Calculated properties

Q: What does r2SCAN give for GeNiZr4 in I422, tetragonal?
A: The mean atomic volume is 19.3 Å^3/atom.

Task: estimate the r2SCAN result for TiO(SO4) in Pnma.
Answer: mass density 2.76 g/cm^3, ΔE vs. competing phases 6 meV atom⁻¹ and energy of cohesion 5.33 eV per atom
Experimentally, TiO(SO4) (phase not stated) has a density of 2.96 g/cm³.

Q: What does r2SCAN give for MgRhZr in P4/nmm, tetragonal?
A: The modulus of elasticity in shear is 55 GPa and the Young's modulus (Y) is 137 GPa.

Q: What does r2SCAN give for CLa3S2 in Fddd, orthorhombic?
A: The mass density is 5.62 g/cm^3, the ΔE vs. competing phases is 8 meV atom⁻¹, the energy of cohesion is 5.95 eV per atom and the DOS at the Fermi level is 0.29 per eV per atom.

Q: What does HSE06 give for ordered Zr0.75Ti0.25GeO3 in Pm, monoclinic?
A: The E_f is -2.44 eV per atom.

Q: What does r2SCAN, of the electrons alone, at long wavelengths give for CaF4Pd in I4/mcm, tetragonal?
A: The linear birefringence is 0.077 and the refractive index is 1.667.

Q: What does r2SCAN give for CdNi2Pr2 in P4/mbm, tetragonal?
A: The RMS Fermi velocity vF,rms is 3.97 10⁵ m/s.

Task: estimate the r2SCAN result for AlPtV in P6_3/mmc, hexagonal.
Answer: E_f -0.79 eV per atom

Q: What does Meep, on r2SCAN+U with the gap of HSE06 give for AsCr2O8Y in Cm, monoclinic?
A: The extinction ratio of the wire-grid polariser at a wavelength of 365 nm is 1.2 dB and the transmittance of the wire-grid polariser at a wavelength of 365 nm is 93 %.

Task: estimate the r2SCAN result for Ce2O6Th in Immm, orthorhombic.
Answer: mass density 8.12 g/cm^3, ΔE vs. competing phases 7 meV atom⁻¹ and energy of cohesion 7.31 eV per atom

Q: What does HSE06 give for NdAlO3 in R-3c (remark: 4f levels left out)?
A: The calculated Eg (direct) is 5.78 eV.

Task: estimate the r2SCAN result for BaC4O4 in I4/mcm, tetragonal.
Answer: B0 53 GPa

Q: What does r2SCAN give for the (11-3) surface of Sr2CaTeO6 in P21/c (remark: perhaps lowered by a distortion)?
A: The specific surface energy is 1.39 J m-2.

Q: What does r2SCAN give for NSi3Zr5 in P6_3/mcm, hexagonal?
A: The r2SCAN London penetration depth λL in the clean limit, including any SOC correction is 89 nm, the intrinsic coherence length ξ0 (r²SCAN, SOC-corrected where applicable) is 684 nm, the λ × mean-squared phonon energy from r2SCAN (SOC correction included, if any) is 207 meV², the α²F-weighted log-average phonon energy from r2SCAN, including any correction for SOC is 13.8 meV and the thermodynamic critical field Hc at 0 K is 4 mT.

Q: What does PBEsol give for Ni3Sb4Zr3 in I-43d, cubic (temperature: 300)?
A: The phonon thermal conductivity κph in the best heat-conducting direction at room temperature (Boltzmann transport, PBEsol functional) is 4.54 W/mK, the PBEsol-BTE mean phonon thermal conductivity at room temperature neglecting phonon-isotope scattering is 4.91 W/mK, the four-phonon scattering fraction for heat-carrying phonons at room temperature (BTE, PBEsol) is 4.0 %, the mean free path at which the normalised cumulative κph reaches 0.5 at room temperature in PBEsol BTE calculations is 39.0 nm, the κ_lat (a axis, 300 K, PBEsol BTE) is 4.54 W/mK and the κL along b at room temperature (BTE, PBEsol) is 4.54 W/mK.
In experiments on Ni3Sb4Zr3 (I-43d), the thermal conductivity is 4.3 W/(m K) (polycrystal, 295 K, measured total thermal conductivity).

Task: estimate the r2SCANh result for N2STh2 in P-3m1, trigonal.
Answer: electronic dielectric constant 6.71, lowest optical phonon frequency at Γ 100 cm-1 and top of the phonon spectrum at Γ with the LO–TO correction applied 621 cm-1

Task: estimate the G₀W₀@r2SCAN result for AgIn2Se4 in I-4, tetragonal (start: r²SCAN).
Answer: G0W0 electron lifetime at 2 eV 12.9 fs, electron λ_inel (2 eV, G₀W₀) 5.2 nm, G0W0 quasiparticle lifetime of holes 2 eV below the Fermi level 1.4 fs, inelastic mean free path (IMFP) of 2 eV holes from G₀W₀ 0.36 nm and electron λ_inel (5 eV, G₀W₀) 1.0 nm

Task: estimate the r2SCAN+rVV10 result for rutile O2Sn(110) surface in P4_2/mnm, tetragonal.
Answer: specific surface energy 1.57 J m-2

Task: estimate the r2SCAN result for Cr23C6-type B6Co21Mo2.
Answer: highest magnetic moment on any atom 2.12 μ_B, Js 1.03 T, magnitude of the spin polarisation P at the Fermi energy 44 % and energy of the lowest non-ferromagnetic order relative to the ferromagnetic state 20 meV per magnetic atom

Task: estimate the HSE06+D3 result for S3SnSr in Pnma, orthorhombic.
Answer: total magnetic moment per atom 0.00 μ_B/atom

Task: estimate the r2SCAN result for the (110) surface of CaBeSe2 in I-42d.
Answer: specific surface energy 0.35 J m-2

Q: What does r2SCAN+rVV10 give for NiPdTe in Pnma, orthorhombic?
A: The E_f is -0.26 eV per atom.

Task: estimate the linear response in r2SCAN result for N3Sc2Zr in Immm, orthorhombic.
Answer: electron-phonon coupling constant λ (r2SCAN) 0.35

Task: estimate the the Boltzmann equation for a metal (on r2SCAN's electron-phonon coupling, with PBEsol's spin-orbit correction) result for C3NbTa2 in Immm, orthorhombic.
Answer: electron mean free path λ at room temperature (r2SCAN, with any SOC correction) 3.7 nm, ρph(300 K) from r2SCAN with any SOC correction 22.43 μΩ-cm, r2SCAN square-wire resistivity ρ (w = 8 nm, T = 300 K, any SOC correction included) 25.4 μΩ-cm, Drude scattering time τ at room temperature 3.93 fs, resistivity anisotropy ρ_max/ρ_min (r2SCAN, with any spin-orbit correction) 1.17 and minimum over directions of the phonon-limited resistivity ρ at room temperature (r2SCAN, with SOC correction if any) 20.71 μΩ-cm